{"compound": "zinc-blende ZnS", "space_group": "F-43m", "system": "+1.6% biaxial strain in the (110) plane, other dimensions held", "method": "PET-MAD-S 1.6 (machine-learned potential)", "remark": "without LO-TO splitting", "highest-frequency Γ mode without LO–TO splitting [1/cm]": 264, "experimental value": "unstrained ZnS (F-43m): highest zone-centre phonon 277 cm⁻¹ (Raman scattering at room temperature)"}
{"compound": "BaAu3Si", "space_group": "Pm-3m", "method": "PET-MAD-S 1.6 (machine-learned potential)", "remark": "without LO-TO splitting", "highest-frequency Γ mode without LO–TO splitting [1/cm]": 276}
{"compound": "MoSe4W", "space_group": "Cm", "system": "under 4 GPa", "method": "optPBE-vdW", "remark": "without LO-TO splitting", "highest-frequency Γ mode without LO–TO splitting [1/cm]": 330}
{"compound": "AlAs2Ga2P", "space_group": "I-4m2", "system": "under 0.5 GPa", "method": "r²SCAN", "remark": "without LO-TO splitting", "highest-frequency Γ mode without LO–TO splitting [1/cm]": 399}
{"compound": "Ni2B (dinickel boride)", "space_group": "P6_3/mmc", "method": "GGA-PBEsol", "remark": "without LO-TO splitting", "highest-frequency Γ mode without LO–TO splitting [1/cm]": 682}
{"compound": "D019 Fe3Sn", "space_group": "P63/mmc", "method": "GGA-PBEsol", "remark": "without LO-TO splitting", "highest-frequency Γ mode without LO–TO splitting [1/cm]": 272}
{"compound": "S5TeZn6", "space_group": "P3m1", "method": "Stillinger-Weber (force field)", "remark": "without LO-TO splitting", "highest-frequency Γ mode without LO–TO splitting [1/cm]": 455}
{"compound": "MgN2Ta", "space_group": "R-3m", "method": "BEEF-vdW", "remark": "without LO-TO splitting", "highest-frequency Γ mode without LO–TO splitting [1/cm]": 673}
{"compound": "BaSr2NiO4", "space_group": "C2/c", "system": "at 5 GPa", "method": "MACE-MPA-0+D3(BJ) (machine-learned potential)", "remark": "without LO-TO splitting", "highest-frequency Γ mode without LO–TO splitting [1/cm]": 555}
{"compound": "Ba2La4O7S", "space_group": "R3m", "system": "biaxially strained by +4.5% in the (0001) plane", "method": "GGA-PBEsol", "remark": "without LO-TO splitting", "highest-frequency Γ mode without LO–TO splitting [1/cm]": 430}
{"compound": "Bi4GeMg2Si", "space_group": "I-4", "system": "same cell size and shape as Mg2SiGeSb4", "method": "PET-OMat-S (machine-learned potential)", "remark": "without LO-TO splitting", "highest-frequency Γ mode without LO–TO splitting [1/cm]": 316}
{"compound": "Co8Pd", "space_group": "I4/mmm", "system": "biaxially strained by +2% in the (001) plane", "method": "r²SCAN", "remark": "without LO-TO splitting", "highest-frequency Γ mode without LO–TO splitting [1/cm]": 256}
{"compound": "Cd5Pt", "space_group": "P-6m2", "method": "GGA-PBEsol", "remark": "without LO-TO splitting", "highest-frequency Γ mode without LO–TO splitting [1/cm]": 172}
{"compound": "Al2O7Si2", "space_group": "C2/m", "method": "GGA-PBEsol", "remark": "without LO-TO splitting", "highest-frequency Γ mode without LO–TO splitting [1/cm]": 1216}
{"compound": "calcium carbide-II", "space_group": "C2/c", "method": "GGA-PBEsol", "remark": "without LO-TO splitting", "highest-frequency Γ mode without LO–TO splitting [1/cm]": 1880, "experimental value": "highest zone-centre phonon 1874 cm⁻¹ (powder, Raman)"}
{"compound": "HgPbSe4Sn2", "space_group": "Pmmm", "method": "GGA-PBEsol", "remark": "without LO-TO splitting", "highest-frequency Γ mode without LO–TO splitting [1/cm]": 136}